Calculations on VReFe<sub>4</sub> (F-43m) with r²SCAN yield an elastic constant C<sub>44</sub> of 108.4 GPa, a maximum local spin moment of 2.655 μB, a VRH Poisson's ratio of 0.257, a v<sub>L</sub> (polycrystal) of 5.565 km/s, a polycrystalline transverse sound velocity of 3.183 km/s and a Debye temperature from elastic wave velocities of 454.1 K.
With SevenNet-l3i5+D3(BJ) (machine-learned potential), we obtain for Ga<sub>3</sub>AlN<sub>3</sub>P (R3m) (-1.5% biaxial strain in the (0001) plane) an atomic volume of 13 A^3/atom.
Experimentally, unstrained TlMnF3 (Pm-3m) has an ordered moment of 4.9 μB (for Mn, neutron powder diffraction). With LDA+U, we obtain for perovskite TlMnF<sub>3</sub> (+2% uniaxial strain along [001], other dimensions held) a maximum local spin moment of 4.518 μB.
With HSEsol, we obtain for TiNbSi<sub>2</sub>As<sub>2</sub> (P4mm) an elastic constant C<sub>33</sub> of 353.9 GPa, an elastic constant C<sub>44</sub> of 99.36 GPa, a VRH Poisson's ratio of 0.211, a v<sub>L</sub> (polycrystal) of 7.191 km/s, a polycrystalline transverse sound velocity of 4.354 km/s and a Debye temperature from elastic wave velocities of 576.4 K.
Calculations on ScSi<sub>2</sub> (Fm-3m) with WC yield a mean density of states in a window of roughly ±0.2 eV centred on E<sub>F</sub> of 0.524 states/eV per atom and an average Fermi velocity of 7.224 10⁵ m/s.
With GGA-PBEsol, we obtain for Co<sub>2</sub>SbPO<sub>6</sub> (Cmcm) (remark: not the ground state) a magnetic moment of 0.6 μ_B/atom.
With r²SCAN, we obtain for MoZrTi<sub>2</sub>O<sub>8</sub> (P422) (at 4.5 GPa) a magnetic moment of 0.2 μ_B/atom.
Calculations on Pd<sub>3</sub>InSn<sub>2</sub> (P-6m2) with r2SCAN-L (remark: doubtful: it includes the strain energy of another functional's geometry) yield a total energy with respect to the P6/mmm configuration with 60% unlike-atom pairs of 50.64 meV atom⁻¹.
Calculations on SrAg<sub>3</sub> (R-3m) with r2SCAN+SOC yield a calculated E<sub>gap</sub> of 0.0 eV.
With r2SCAN+D3(BJ), we obtain for Ga<sub>4</sub>Al<sub>4</sub>Te<sub>3</sub>SeS<sub>4</sub> (P3m1) (remark: doubtful) a directional harmonic mean hole mass ⟨1/m<sub>h</sub>*⟩⁻¹ of 0.282 mₑ.
With HSE, we obtain for Cd<sub>5</sub>S<sub>3</sub>Te<sub>2</sub> (Imm2) (+1.5% biaxial strain in the (010) plane) an atomic volume of 30 A^3/atom.
With HSE, we obtain for TiVO<sub>4</sub> (Pmn2<sub>1</sub>) (on the lattice of VWO4) a magnetic moment of 0.2 μ_B/atom.
With OFR2, we obtain for PdCu<sub>2</sub>Ag (P4/mmm) a ΔE<sub>f</sub> of 0.0 eV/atom.
Calculations on In<sub>4</sub>GaSb<sub>5</sub> (R-3m) with GGA-PBEsol yield an atomic volume of 27 A^3/atom.
With MACE-MPA-0 (machine-learned potential), we obtain for Ru<sub>2</sub>Co<sub>4</sub>Cu (R3m) a lowest zone-center optical phonon frequency (negative if imaginary) of 57.46 cm-1.
With SCAN+rVV10, we obtain for CoPtPdCu (F-43m) a magnetic moment of 0.6 μ_B/atom.
With r²SCAN, we obtain for In<sub>3</sub>Ga<sub>3</sub>NSb<sub>5</sub> (Pmm2) a ρ<sub>calc</sub> of 6.678 g/cm³, an average nearest-neighbour interatomic distance of 2.667 Å, a lattice constant a of 4.363 Å, a unit-cell edge length b of 5.684 Å, a lattice parameter c of 11.80 Å and a mean bond length between the N site and its 6 nearest neighbours of 2.715 Å.
Calculations on Re2Ir3Zn (P4/mmm) with MACE-MPA-0 (machine-learned potential) yield an atomic volume of 15 A^3/atom.
With PET-OMAD-S (machine-learned potential), we obtain for NbTaS<sub>2</sub>Se<sub>2</sub> (C2/m) (remark: doubtful: it includes the strain energy of another functional's geometry) a ΔE<sub>f</sub> of -1.0 eV/atom.
With r²SCAN, we obtain for BaF<sub>2</sub> (P6<sub>3</sub>/mmc) an electron effective mass of 0.61 mₑ.
Calculations on Zr<sub>4</sub>Ti<sub>4</sub>CuAg<sub>3</sub> (I4mm) with SOGGA yield a mean density of states in a window of roughly ±0.4 eV centred on E<sub>F</sub> of 0.918 states/eV per atom.
Calculations on AgCu<sub>7</sub> (Fm-3m) with EAM (force field) yield an incompressibility of 113 GPa.
Calculations on LaCr2Si2 (I4/mmm) (+0.8% uniaxial strain along [110]) with GGA-PBEsol yield an average strain perpendicular to the loading direction of -0.193 %.
Calculations on B<sub>2</sub>PAs (R3m) with r2SCAN-L yield a directional harmonic mean hole mass ⟨1/m<sub>h</sub>*⟩⁻¹ of 0.256 mₑ.